cubic perovskite PbSnO3 (space group Pm-3m, No. 221), +2% strain along the [001] axis, no transverse cell relaxation by vdW-DF-C09 → calculated smallest valence-to-conduction band gap at the same k-point 1.792 eV; vs measured: unstrained PbSnO3 (Fd-3m): band gap 2.8 eV (powder, UV-vis diffuse reflectance)
InPO4 (space group I4_1/amd, No. 141) by HSE06@PBE → calculated smallest valence-to-conduction band gap at the same k-point 5.072 eV
h-BN (space group P6_3/mmc, No. 194) by r²SCAN → calculated smallest valence-to-conduction band gap at the same k-point 4.182 eV; vs measured: BN (hexagonal (layered), P63/mmc): smallest direct gap 6.42 eV (film, 300 K, photocurrent excitation spectroscopy)
rocksalt SrSe (space group Fm-3m, No. 225), at a pressure of 2 GPa by rSCAN → calculated smallest valence-to-conduction band gap at the same k-point 3.162 eV; vs measured: SrSe (NaCl structure, Fm-3m) at ambient pressure: smallest direct gap 4.47 eV (2 K, at X)
antifluorite Li2Te, at a pressure of 1.5 GPa by HSE06@PBE → calculated smallest valence-to-conduction band gap at the same k-point 4.156 eV
InAl3N4 (space group Pm, No. 6), ε_biax = +1.5% in the (001) plane by HSE06@PBE → calculated smallest valence-to-conduction band gap at the same k-point 3.104 eV
MgPbGe2N4 (space group Cm), at 2.5 GPa by HSE06@PBE → calculated smallest valence-to-conduction band gap at the same k-point 2.431 eV
Si3CO8 (space group P1) by PBE0@PBE → calculated smallest valence-to-conduction band gap at the same k-point 8.617 eV
CsTlSnF6 (space group P3m1, No. 156) by HSE06@PBE → calculated smallest valence-to-conduction band gap at the same k-point 6.451 eV
SiO2 (space group Pccn, No. 56), +3% biaxial strain parallel to (100), zero out-of-plane strain by r²SCAN → calculated smallest valence-to-conduction band gap at the same k-point 5.964 eV; vs measured: unstrained SiO2 (P42/mnm): optical gap 8.75 eV (single crystal, 290 K, optical absorption threshold)
half-Heusler HfPtGe (space group F-43m) by GW (G₀W₀@PBE) → calculated smallest valence-to-conduction band gap at the same k-point 1.432 eV
Ba2PCl (space group R-3m), +3% biaxial strain in the (10-10) plane, other dimensions held by BLYP → calculated smallest valence-to-conduction band gap at the same k-point 1.277 eV
ilmenite-type NaNbO3 (space group R-3, No. 148) by HSE06@PBE → calculated smallest valence-to-conduction band gap at the same k-point 6.054 eV; vs measured: NaNbO3 (Pbcm): smallest direct gap 4.45 eV (295 K, spectroscopic ellipsometry)
InAl2P2As (space group P3m1, No. 156), shear strain of +2.25% between the [1-100] and [11-20] directions by PBE+D3(BJ) → calculated smallest valence-to-conduction band gap at the same k-point 0.846 eV
MgZnO2 (space group P-4m2) by GW (G₀W₀@LDA) → calculated smallest valence-to-conduction band gap at the same k-point 3.942 eV; vs measured: MgZnO2 (alloy, P63mc): band gap 4.5 eV (film)
SnSi2GeO8 (space group C2, No. 5), +3.6% strain along the [010] axis, no transverse cell relaxation by HSE → calculated smallest valence-to-conduction band gap at the same k-point 5.311 eV